DFT results

- δ-hafnium(III) nitride: GGA-PBEsol theoretical density 14.02 g/cm³, average distance from each atom to its closest neighbor 2.251 Å, a-axis lattice constant 4.502 Å, ⟨d⟩ from the Hf site to its 6 NNs 2.251 Å [experimental value: density 13.84 g/cm³ (fcc, theoretical density), a = 4.5 Å (NaCl type)]
- Nd3FeGaSe7 [P63]: GGA-PBE volume per atom 25 Å³/atom [experimental value: volume 24.27 Å³/atom (293 K, diffraction)]
- SnGe4STe4 [R3m]: r²SCAN CBM effective mass 0.23 m_0
- Ge2Si [Imm2], at 2 GPa: GGA-PBEsol calculated E_gap 0.4 eV